Compound; Symmetry; Theory; Cell volume per atom [Å³/atom]; observed
Bi4Ti3O12 (bismuth titanate); Fmm2, orthorhombic; DFT-PBE; 13.7; Bi4Ti3O12 (Fmmm): volume = 12.97 Å³/atom (diffraction)